Simulation summary

cubic barium stannate (Pm$\bar{3}$m), vanadium atom occupying a Sn lattice site, 1/8 substitution / PBE / calculated max. energy gap near E$_F$ 1.119 eV / calculated energy gap between occupied and unoccupied states 0.000 eV; vs observed: undoped BaSnO3 (cubic perovskite, Pm-3m): band gap = 2.99 eV (single crystal, 300 K, optical absorption)
GeSnO4 (Cmmm) / HSE06@PBE / calculated max. energy gap near E$_F$ 2.860 eV / calculated energy gap between occupied and unoccupied states 2.860 eV
wurtzite boron phosphide, point defect $\mathrm{Se_{P}}$, 1/18 substitution / revPBE / calculated max. energy gap near E$_F$ 1.165 eV / calculated energy gap between occupied and unoccupied states 0.000 eV; vs observed: undoped BP (F-43m): band gap = 2.0 eV (298 K)
ordered Ge$_{0.75}$Si$_{0.25}$O$_2$ (Pmmm), point defect $\mathrm{Ga_{Ge}}$ (site 1 of 3), 1/9 substitution / PBE / calculated max. energy gap near E$_F$ 1.997 eV / calculated energy gap between occupied and unoccupied states 0.000 eV
InBr (indium(I) bromide) (Cmcm), point defect $\mathrm{S_{Br}}$, 1/12 substitution / PBE / calculated max. energy gap near E$_F$ 0.814 eV / calculated energy gap between occupied and unoccupied states 0.000 eV; vs observed: InBr (Cmcm): band gap = 2.13 eV (an indirect exciton gap, at 2 K, by wavelength-modulated absorption, on a single crystal)
ordered SrSe$_{0.5}$S$_{0.5}$ (P4/nmm) / PBE / calculated max. energy gap near E$_F$ 2.207 eV / calculated energy gap between occupied and unoccupied states 2.207 eV
ZnMg$_2$O$_3$ (P$\bar{3}$m1) / PBE+D3 / calculated max. energy gap near E$_F$ 2.877 eV / calculated energy gap between occupied and unoccupied states 2.877 eV
AlGa$_2$P$_2$As (P3m1) / r²SCAN0 / calculated max. energy gap near E$_F$ 2.872 eV / calculated energy gap between occupied and unoccupied states 2.872 eV
AlIn$_5$N$_6$ (P3m1), neutral point defect $\mathrm{V_{N}}$ (site 1 of 6), 36-atom supercell / LAK / calculated max. energy gap near E$_F$ 0.989 eV / calculated energy gap between occupied and unoccupied states 0.000 eV
InScN2 (P4/mmm), Ca substituting for Sc, 1 in 8 / PBEsol / calculated max. energy gap near E$_F$ 0.483 eV / calculated energy gap between occupied and unoccupied states 0.000 eV
InAl3O6 (R3) / optB88-vdW / calculated max. energy gap near E$_F$ 3.565 eV / calculated energy gap between occupied and unoccupied states 3.565 eV
marcasite iron disulfide, neutral point defect $\mathrm{H_{i}}$, 24-atom supercell / r²SCAN+rVV10 (remark: doubtful: the moment doesn't fit the electron count, so bands are partly filled on this k-mesh) / calculated max. energy gap near E$_F$ 0.870 eV / calculated energy gap between occupied and unoccupied states 0.000 eV
ordered Ge$_{0.5}$Si$_{0.5}$O$_2$ (C222$_1$), point defect $\mathrm{Al_{Ge}}$, 1/4 substitution / PBEsol / calculated max. energy gap near E$_F$ 4.315 eV / calculated energy gap between occupied and unoccupied states 0.047 eV
wurtzite Si$_{0.5}$Ge$_{0.5}$ / LDA / calculated max. energy gap near E$_F$ 0.457 eV / calculated energy gap between occupied and unoccupied states 0.457 eV; vs observed: Si0.5Ge0.5 (alloy, amorphous): optical gap = 1.43 eV (film, hydrogenated a-Si,Ge:H, about 50 at.% Ge, magnetron sputtered, Tauc plot)
Ag$_2$ZnSnS$_4$ (silver zinc tin sulfide) (Pmn2$_1$), point defect $\mathrm{Br_{S}}$ (site 1 of 3), 1/16 substitution / r2SCAN / calculated max. energy gap near E$_F$ 0.459 eV / calculated energy gap between occupied and unoccupied states 0.000 eV
SiC$_2$N$_4$ (Pn$\bar{3}$m), point defect $\mathrm{B_{C}}$, 1/8 substitution / PBE / calculated max. energy gap near E$_F$ 3.879 eV / calculated energy gap between occupied and unoccupied states 0.000 eV
Zn$_2$Cd$_2$S$_3$Se (P3m1), neutral point defect $\mathrm{V_{S}}$ (next to 4 Cd), 32-atom supercell / r2SCAN / calculated max. energy gap near E$_F$ 1.575 eV / calculated energy gap between occupied and unoccupied states 1.575 eV
marcasite-type FeSe2 (Pnnm) / PBEsol0 / calculated max. energy gap near E$_F$ 2.359 eV / calculated energy gap between occupied and unoccupied states 2.359 eV; vs observed: band gap = 0.9 eV
ordered Hf$_{0.5}$Zr$_{0.5}$O$_2$ (Pc), point defect $\mathrm{Ti_{Zr}}$, 1/4 substitution / B3LYP / calculated max. energy gap near E$_F$ 4.866 eV / calculated energy gap between occupied and unoccupied states 4.866 eV
Zn9Te8Cl (Cm), close pair / PBEsol / calculated max. energy gap near E$_F$ 1.473 eV / calculated energy gap between occupied and unoccupied states 1.473 eV
galena (lead sulfide) (Fm$\bar{3}$m), neutral point defect $\mathrm{S_{i}}$, 32-atom supercell / HSE06@PBE / calculated max. energy gap near E$_F$ 0.813 eV / calculated energy gap between occupied and unoccupied states 0.813 eV; vs observed: undoped PbS (cubic, Fm-3m): band gap = 0.41 eV (298 K)
GeBi$_4$Te$_7$ (P$\bar{3}$m1) / PBE0@PBE / calculated max. energy gap near E$_F$ 1.204 eV / calculated energy gap between occupied and unoccupied states 1.204 eV; vs observed: band gap = 0.21 eV (electrical resistivity)
β-ZrBaP$_2$O$_8$, point defect $\mathrm{Ge_{P}}$, 1/6 substitution / PW91 / calculated max. energy gap near E$_F$ 4.053 eV / calculated energy gap between occupied and unoccupied states 0.000 eV
Pb$_5$Zr$_3$Ti$_2$O$_{15}$ (PZT 60/40) (Cm), point defect $\mathrm{Ga_{Pb}}$ (site 3 of 5), 1/5 substitution / PW91 / calculated max. energy gap near E$_F$ 0.655 eV / calculated energy gap between occupied and unoccupied states 0.392 eV